B1 zirconium(III) nitride by revPBE (remark: without LO-TO splitting) -> highest zone-center phonon frequency 472 cm⁻¹
c-boron monophosphide by DFT (PBE) (remark: without LO-TO splitting) -> highest zone-center phonon frequency 799 cm⁻¹ [experiment: highest zone-centre phonon 794 cm⁻¹ (zinc blende, 300 K, Raman scattering)]
tantalum(IV) telluride, sheet by PET-OMat-S (machine-learned potential) (remark: without LO-TO splitting) -> highest zone-center phonon frequency 204 cm⁻¹
HfZr2S6 [P-3m1] by DFT (PBEsol) (remark: without LO-TO splitting) -> highest zone-center phonon frequency 324 cm⁻¹
hexagonal trilithium phosphide [#194], +1% biaxial strain in (11-20), no Poisson relaxation by DFT (PBE) (remark: without LO-TO splitting) -> highest zone-center phonon frequency 469 cm⁻¹
half-Heusler YNiBi by DFT (PBEsol) (remark: without LO-TO splitting) -> highest zone-center phonon frequency 185 cm⁻¹
orthorhombic In2SbCl [#31], +2% strain applied along the [010] axis by DFT (PBEsol) (remark: without LO-TO splitting) -> highest zone-center phonon frequency 214 cm⁻¹
CoCu2Sn [P-6m2] by PET-OMat-S (machine-learned potential) (remark: not the ground state; without LO-TO splitting) -> highest zone-center phonon frequency 277 cm⁻¹
Li3CaGaTe4 [P-43m] by PET-OMAD-S (machine-learned potential) (remark: without LO-TO splitting) -> highest zone-center phonon frequency 391 cm⁻¹
α-titanium [#194] by DFT-LDA (remark: without LO-TO splitting) -> highest zone-center phonon frequency 214 cm⁻¹
In2BN3 [P3m1] by PET-OMat-S (machine-learned potential) (remark: without LO-TO splitting) -> highest zone-center phonon frequency 1195 cm⁻¹
beta-indium(II) selenide, under biaxial strain of +0.5% in the (0001) plane by MACE-MPA-0+D3(BJ) (machine-learned potential) (remark: without LO-TO splitting) -> highest zone-center phonon frequency 220 cm⁻¹ [experiment: unstrained InSe (P63/mmc): highest zone-centre phonon 227 cm⁻¹ (micro-Raman at room temperature)]
orthorhombic Ta2S5 [#65] by MACE-MPA-0 (machine-learned potential) (remark: without LO-TO splitting) -> highest zone-center phonon frequency 362 cm⁻¹
monoclinic WGe2SiO8 [#12] by SevenNet-0+D3(BJ) (machine-learned potential) (remark: without LO-TO splitting) -> highest zone-center phonon frequency 815 cm⁻¹
ScIrSb [P-62m] by DFT (PBEsol) (remark: without LO-TO splitting) -> highest zone-center phonon frequency 258 cm⁻¹
CuPt-ordered InGaSb2 by MACE-MPA-0 (machine-learned potential) (remark: without LO-TO splitting) -> highest zone-center phonon frequency 194 cm⁻¹
rhombohedral Si2GeSn [#160], +1.6% strain applied along the [1-100] axis by PET-MAD-S 1.6 (machine-learned potential) (remark: without LO-TO splitting) -> highest zone-center phonon frequency 387 cm⁻¹
trigonal GeSSe [#156] by DFT-LDA (remark: without LO-TO splitting) -> highest zone-center phonon frequency 346 cm⁻¹
tetragonal ZrVC2 [#123] by MACE-MPA-0 (machine-learned potential) (remark: without LO-TO splitting) -> highest zone-center phonon frequency 655 cm⁻¹
orthorhombic ZrTiN [#31] by PET-OMAD-S (machine-learned potential) (remark: without LO-TO splitting) -> highest zone-center phonon frequency 580 cm⁻¹
trigonal TiSnS4 [#164] by DFT-LDA (remark: without LO-TO splitting) -> highest zone-center phonon frequency 374 cm⁻¹
Fe4Co3Mn [P4/mmm] by MACE-MPA-0 (machine-learned potential) (remark: without LO-TO splitting) -> highest zone-center phonon frequency 243 cm⁻¹
NbWTe4, sheet, under an in-plane biaxial strain of +1% by PET-OMat-S (machine-learned potential) (remark: without LO-TO splitting) -> highest zone-center phonon frequency 253 cm⁻¹
tetragonal V2CN [#123] by GFN1-xTB (tight binding) (remark: without LO-TO splitting) -> highest zone-center phonon frequency 489 cm⁻¹
InGaAl2P4 [P3m1], +3% biaxial strain in the (0001) plane by r2SCAN meta-GGA (remark: without LO-TO splitting) -> highest zone-center phonon frequency 437 cm⁻¹
tetragonal GaAlP2 [#115], -0.8% strain applied along the [100] axis by DFT (PBE) (remark: without LO-TO splitting) -> highest zone-center phonon frequency 426 cm⁻¹
PbGeO3 [Pm-3m] by DFT (PBE) (remark: without LO-TO splitting) -> highest zone-center phonon frequency 500 cm⁻¹
tetragonal PtAgCu2 [#123] by PET-OMAD-S (machine-learned potential) (remark: without LO-TO splitting) -> highest zone-center phonon frequency 231 cm⁻¹
tetragonal MgHg4S5 [#119] by r2SCAN meta-GGA (remark: without LO-TO splitting) -> highest zone-center phonon frequency 344 cm⁻¹
rhombohedral FeCo3Si4 [#146] by SevenNet-l3i5 (machine-learned potential) (remark: without LO-TO splitting) -> highest zone-center phonon frequency 423 cm⁻¹
tetragonal InAlSb2 [#122] by DFT (PBEsol) (remark: without LO-TO splitting) -> highest zone-center phonon frequency 311 cm⁻¹
hexagonal silver aluminium oxide [#194], +1.5% biaxial strain in (0001), no Poisson relaxation by DFT (PBEsol) (remark: without LO-TO splitting) -> highest zone-center phonon frequency 759 cm⁻¹ [experiment: unstrained AgAlO2 (3-layer polytype, R-3m): highest zone-centre phonon 711 cm⁻¹ (powder, Raman)]